SevenNet-l3i5 (machine-learned potential) gives Sr2Pd2Ag (P4/mbm, no. 127) an elastic modulus C44 of 23.89 GPa, a Poisson's ratio νH in the Hill approximation of 0.336, an isotropic aggregate VP of 3.380 km s⁻¹, an aggregate shear-wave velocity VS of 1.680 km s⁻¹ and a θD from elastic constants of 190.2 K.
PET-MAD-S 1.6 (machine-learned potential) gives Ba4SrAu5 (P4/mmm, no. 123) an elastic modulus C44 of 17.93 GPa, a Poisson's ratio νH in the Hill approximation of 0.304, an isotropic aggregate VP of 2.767 km s⁻¹, an aggregate shear-wave velocity VS of 1.469 km s⁻¹ and a θD from elastic constants of 156.1 K.
HISS gives cesium manganese bromide (P6_3/mmc, no. 194) (remark: not the ground state) an elastic modulus C44 of 0.38 GPa, a largest on-site spin moment of 4.690 μ_B and a Poisson's ratio νH in the Hill approximation of 0.370. Experimentally, it has a C44 of 2.9 GPa (single crystal, 298 K, ultrasonic phase comparison) and an ordered moment of 3.3 μB (for Mn, neutron diffraction).
PET-OMat-S (machine-learned potential) gives ScHfSn (P4/nmm) an elastic modulus C44 of 35.42 GPa, a Poisson's ratio νH in the Hill approximation of 0.312, an isotropic aggregate VP of 3.877 km s⁻¹, an aggregate shear-wave velocity VS of 2.026 km s⁻¹ and a θD from elastic constants of 235.8 K.
MACE-MPA-0 (machine-learned potential) predicts that Zr4AgZn (P4/mmm) has an elastic modulus C44 of 65.13 GPa, a Poisson's ratio νH in the Hill approximation of 0.350, an isotropic aggregate VP of 4.516 km s⁻¹, an aggregate shear-wave velocity VS of 2.169 km s⁻¹ and a θD from elastic constants of 263.5 K.
PET-OMat-S (machine-learned potential) predicts that Zr4CN3 (P-3m1, no. 164) has an elastic modulus C44 of 114.1 GPa, a Poisson's ratio νH in the Hill approximation of 0.244, an isotropic aggregate VP of 7.681 km s⁻¹, an aggregate shear-wave velocity VS of 4.470 km s⁻¹ and a θD from elastic constants of 637.9 K.
EAM (force field) gives Ta5W4Pt (P4/mmm, no. 123) an elastic modulus C44 of 109.9 GPa, a Poisson's ratio νH in the Hill approximation of 0.325, an isotropic aggregate VP of 4.390 km s⁻¹, an aggregate shear-wave velocity VS of 2.234 km s⁻¹ and a θD from elastic constants of 290.5 K.
Stillinger-Weber (force field) predicts that Cd2Hg2ZnSe5 (I-4m2, no. 119) has an elastic modulus C44 of 27.76 GPa and a Poisson's ratio νH in the Hill approximation of 0.303.
PET-OMat-S (machine-learned potential) predicts that Y5Te (P4/mmm, no. 123) has an elastic modulus C44 of 30.33 GPa, a Poisson's ratio νH in the Hill approximation of 0.290, an isotropic aggregate VP of 3.674 km s⁻¹, an aggregate shear-wave velocity VS of 1.996 km s⁻¹ and a θD from elastic constants of 211.3 K.
PET-MAD-S 1.6 (machine-learned potential) gives Ta2MoO6 (P42/mnm) an elastic modulus C44 of 105.1 GPa and a Poisson's ratio νH in the Hill approximation of 0.293.
SevenNet-l3i5 (machine-learned potential) predicts that RbMnVCl6 (P312, no. 149) has an elastic modulus C44 of 7.12 GPa, a Poisson's ratio νH in the Hill approximation of 0.313, an isotropic aggregate VP of 3.353 km s⁻¹, an aggregate shear-wave velocity VS of 1.749 km s⁻¹ and a θD from elastic constants of 188.3 K.
MACE-MPA-0 (machine-learned potential) gives Cu4ZrS4 (I-42m, no. 121) an elastic modulus C44 of 33.88 GPa, a Poisson's ratio νH in the Hill approximation of 0.280, an isotropic aggregate VP of 4.992 km s⁻¹, an aggregate shear-wave velocity VS of 2.761 km s⁻¹ and a θD from elastic constants of 345.1 K.
GFN1-xTB (tight binding) predicts that wurtzite InP (P63mc) has an elastic modulus C44 of 20.19 GPa, a Poisson's ratio νH in the Hill approximation of 0.337, an isotropic aggregate VP of 4.716 km s⁻¹, an aggregate shear-wave velocity VS of 2.337 km s⁻¹ and a θD from elastic constants of 261.3 K. Experiment gives InP (F-43m) a Poisson's ratio of 0.292 (isotropic average of measured elastic constants) and a transverse speed of sound of 3.08 km/s. Experiment gives InP (sphalerite, F-43m) a Debye temperature of 424 K (200 K, calorimetric, from heat capacity at the stated temperature). Experiment gives InP (zincblende, F-43m) a longitudinal speed of sound of 5.13 km/s (300 K).
PET-OMat-S (machine-learned potential) gives InGaAlSb3 (P3m1, no. 156) an elastic modulus C44 of 20.54 GPa, a Poisson's ratio νH in the Hill approximation of 0.271 and a theoretical Vickers hardness (Hv, empirical model) of 3.426 GPa.
PET-OMAD-S (machine-learned potential) predicts that BaMgGa3 (I-4m2, no. 119) has an elastic modulus C44 of 35.46 GPa, a Poisson's ratio νH in the Hill approximation of 0.237, an isotropic aggregate VP of 3.830 km s⁻¹, an aggregate shear-wave velocity VS of 2.249 km s⁻¹ and a θD from elastic constants of 260.8 K.
SevenNet-0 (machine-learned potential) predicts that Ta3Mo5 (I4/mmm, no. 139) has an elastic modulus C44 of 31.97 GPa, a Poisson's ratio νH in the Hill approximation of 0.422, an isotropic aggregate VP of 4.654 km s⁻¹, an aggregate shear-wave velocity VS of 1.710 km s⁻¹ and a θD from elastic constants of 226.1 K.
PET-OMAD-S (machine-learned potential) gives Sc4AsS3 (I4/mmm, no. 139) an elastic modulus C44 of 35.91 GPa, a Poisson's ratio νH in the Hill approximation of 0.264, an isotropic aggregate VP of 6.622 km s⁻¹, an aggregate shear-wave velocity VS of 3.750 km s⁻¹ and a θD from elastic constants of 475.8 K.
DFT-PBEsol predicts that ZnGa2Se2S2 (P-42m, no. 111) has an elastic modulus C44 of 39.08 GPa, a Poisson's ratio νH in the Hill approximation of 0.256, an isotropic aggregate VP of 4.465 km s⁻¹, an aggregate shear-wave velocity VS of 2.556 km s⁻¹ and a θD from elastic constants of 302.8 K.
MACE-MPA-0 (machine-learned potential) gives Cu8As (I4/mmm, no. 139) an elastic modulus C44 of 61.83 GPa, a Poisson's ratio νH in the Hill approximation of 0.366, an isotropic aggregate VP of 4.472 km s⁻¹, an aggregate shear-wave velocity VS of 2.058 km s⁻¹ and a θD from elastic constants of 297.7 K.
EAM (force field) predicts that MoPt2Ag (P4/mmm, no. 123) has an elastic modulus C44 of 49.03 GPa, a Poisson's ratio νH in the Hill approximation of 0.381, an isotropic aggregate VP of 3.655 km s⁻¹, an aggregate shear-wave velocity VS of 1.605 km s⁻¹ and a θD from elastic constants of 215.5 K.
PET-MAD-S 1.6 (machine-learned potential) gives Ti5AuIn4 (P4/mmm, no. 123) an elastic modulus C44 of 62.82 GPa, a Poisson's ratio νH in the Hill approximation of 0.288, an isotropic aggregate VP of 4.478 km s⁻¹, an aggregate shear-wave velocity VS of 2.443 km s⁻¹ and a θD from elastic constants of 306.4 K.
PET-OMat-S (machine-learned potential) gives Sr5Pt2Sn (I4/mcm, no. 140) an elastic modulus C44 of 20.35 GPa and a Poisson's ratio νH in the Hill approximation of 0.278.
SevenNet-0 (machine-learned potential) gives NaGaSi (P63/mmc) an elastic modulus C44 of 7.65 GPa, a Poisson's ratio νH in the Hill approximation of 0.298, an isotropic aggregate VP of 4.177 km s⁻¹, an aggregate shear-wave velocity VS of 2.242 km s⁻¹ and a θD from elastic constants of 260.4 K.
MACE-MPA-0 (machine-learned potential) predicts that Ta8Co3NiAl12 (R-3m) has an elastic modulus C44 of 104.4 GPa, a highest zone-center phonon frequency of the computed cell of 461.7 cm⁻¹, a ΔH_mix relative to Ta2NiAl3 (R-3m) and Ta2CoAl3 (R-3m) of 0.694 meV per atom, a Poisson's ratio νH in the Hill approximation of 0.258, an isotropic aggregate VP of 5.855 km s⁻¹ and an aggregate shear-wave velocity VS of 3.343 km s⁻¹.